PET-OMAD-S (machine-learned potential) predicts that Ag₂CdSiSe₃Te (Cm) has a Voigt–Reuss–Hill shear modulus of 15.11 GPa, an E_VRH of 41.15 GPa, a Voigt-Reuss-Hill Poisson ratio ν_VRH of 0.362, an isotropic aggregate V_P of 3.499 km s⁻¹, an aggregate shear-wave velocity V_S of 1.628 km s⁻¹ and a Debye temperature from elastic constants of 183.7 K.

HSE gives HfRuIrAl (F-43m) (+1% uniaxial strain along [111]) a theoretical bandgap of 0.57 eV.

vdW-DF-C09 predicts that NaTaN₂ (I-42d) has a theoretical bandgap of 2.70 eV.

r²SCAN predicts that WPt₂ (Immm) (pressure: 8 GPa) (remark: without LO-TO splitting) has a highest optical phonon frequency at Γ of 198 cm-1.

GGA-PBEsol gives MoNiSn (P6₃/mmc) an elastic tensor component C33 of 327.3 GPa, an elastic tensor component C44 of 75.70 GPa, an orientationally averaged unscreened plasma frequency of 3.913 eV, an ab-plane unscreened plasma frequency of 3.925 eV, a bare c-axis plasma frequency ω_p,c of 3.889 eV and a direction-averaged ρλ of 9.546 10⁻¹⁶ Ω m².

Experiment gives unstrained LiO (P63/mmc) a highest zone-centre phonon of 790 cm⁻¹ (powder, Raman). GGA-PBEsol gives LiO (dilithium peroxide) (P-62m) (+3% [1-100] uniaxial strain) (remark: without LO-TO splitting) a highest optical phonon frequency at Γ of 891 cm-1.

rev-vdW-DF2 gives Rh₂CoAl₄ (R-3m) a V/N of 14.2 Å³ per atom.

revTPSS predicts that SiGe (P6₃mc) (-0.5% isotropic strain within the (10-10) plane) has a strain energy of 0.652 meV/atom and an average in-plane normal stress (+ tensile, − compressive) of -0.938 GPa.

GGA-PBEsol predicts that Cs₃RbTe₄ (Pm) has a harmonic mean of the directional hole effective masses of 0.576 m₀, a Voigt–Reuss–Hill shear modulus of 8.63 GPa, an E_VRH of 21.45 GPa, a maximum zone-centre phonon frequency ω_max of the modelled cell of 167.7 cm-1, a formation energy referenced to the Pbam phases of CsTe and RbTe of 3.595 meV/atom and a Voigt-Reuss-Hill Poisson ratio ν_VRH of 0.242.

LDA predicts that ScGaAl₃N₅ (Imm2) has a harmonic mean of the directional hole effective masses of 0.984 m₀.

BEEF-vdW gives InGeS₃ (P-31m) an electron band mass of 0.22 m₀.

GGA-PBEsol predicts that W₂TiC₂Si (Amm2) has a V/N of 12.1 Å³ per atom.